Calculated properties

At the HSE03 level, Cr2SbBr2I in Pmm2 shows a theoretical energy band gap of 0.0 eV. At the DFT (PBEsol) level, the (001) surface of HfGa2 in I41/amd (6.3 Å film) shows a theoretical energy band gap of 0.0 eV. At the MS2 level, a two-dimensional crystal of MoSeTe in P63mc (3 layers) (remark: doubtful: the gap is so narrow that the bands may be crossed or inverted) shows a theoretical energy band gap of 0.1 eV. At the DFT (PBE) level, the (001) surface of rocksalt LaTe in Fm-3m (13.0 Å film) shows a theoretical energy band gap of 0.0 eV. In experiments on bulk LaTe (NaCl type, Fm-3m), the band gap is 0 eV (a metal, no gap). According to HSE06@PBE, the (010) surface of MgZnO2 in Pmc21 (16.8 Å film) has a theoretical energy band gap of 3.5 eV. Measurements on Mg0.5Zn0.5O (alloy) find a band gap of 4.5 eV (film, metastable solid solution). According to HSE06@PBE, a (100) film of Al2O3 (about 12 Å thick, with Ga for the outermost Al) has a theoretical energy band gap of 5.5 eV. According to HSE06@PBE, ZnInGaTe4 in I-4 has a theoretical energy band gap of 1.5 eV. At the DFT-LDA level, the (101) surface of KNi2Se2 in I4/mmm (7.4 Å film) shows a theoretical energy band gap of 0.0 eV. Experimentally, bulk KNi2Se2 (I4/mmm) has a band gap of 0 eV (a metal, no gap). According to DFT-LDA, TiAl in C2/m has a theoretical energy band gap of 0.0 eV. In experiments on TiAl (P4/mmm), the band gap is 0 eV (metallic, no gap). At the revPBE level, the (100) surface of YFe2Si2 in I4/mmm (3.9 Å film) (remark: doubtful) shows a theoretical energy band gap of 0.0 eV. At the PBE0@PBE level, the (010) surface of CsI3 in Pnma (6.8 Å film) shows a theoretical energy band gap of 3.5 eV. In experiments on bulk CsI3 (Pnma), the band gap is 1.79 eV (single crystal). At the DFT (PBE) level, the (010) surface of HfSnO4 in Cmmm (6.9 Å film) shows a theoretical energy band gap of 2.6 eV. According to HSE03, the (111) surface of Cu2O in Pn-3m (7.3 Å film) (remark: doubtful: the step to a band edge, which was taken from another method's bands, may not hold here) has a theoretical energy band gap of 1.7 eV. As measured, bulk Cu2O (cuprite, Pn-3m) has a band gap of 2.1 eV. At the r2SCAN meta-GGA level, Ba2SnTiO6 in P4/mmm shows a theoretical energy band gap of 2.1 eV. According to DFT (PBE), Cd4Te3Se in P-43m has a theoretical energy band gap of 0.5 eV. According to optB86b-vdW, the (010) surface of monoclinic KO3Cl (11.2 Å film) has a theoretical energy band gap of 5.1 eV. Experiment gives bulk KO3Cl (P21/m) a band gap of 8.0 eV (reflection and photoemission yield spectra). According to PBE+D3(BJ), a two-dimensional crystal of In2SeS in P-3m1 (1 layer) has a theoretical energy band gap of 1.7 eV. According to DFT (PBEsol), LaCuOSe in P4/nmm has a theoretical energy band gap of 1.5 eV. Experiment gives it a band gap of 2.8 eV (ZrCuSiAs type). At the HSE06@PBE level, the (10-10) surface of wurtzite CdSe in P63mc (14.9 Å film) shows a theoretical energy band gap of 1.8 eV. In experiments on bulk CdSe (α, P63mc), the band gap is 1.74 eV (298 K). At the RPBE level, the (110) surface of zincblende GaP (15.4 Å film) shows a theoretical energy band gap of 1.2 eV. Experiment gives GaP (F-43m) a band gap of 2.24 eV (p-type). At the WC level, ZrTiSi2 in Pmn21 shows a theoretical energy band gap of 0.0 eV. According to DFT-LDA, the (001) surface of B1 KF (15.9 Å film) has a theoretical energy band gap of 5.5 eV. Experimentally, bulk KF (rock salt, Fm-3m) has a band gap of 10.8 eV (mostly low-temperature values). According to DFT (PBEsol), the (11-20) surface of SnC in P3m1 (5.3 Å film) has a theoretical energy band gap of 0.0 eV. At the HSE06@PBE level, corundum-type Ga2O3 shows a theoretical energy band gap of 4.4 eV. Measurements on it find a band gap of 5.1 eV (α, corundum).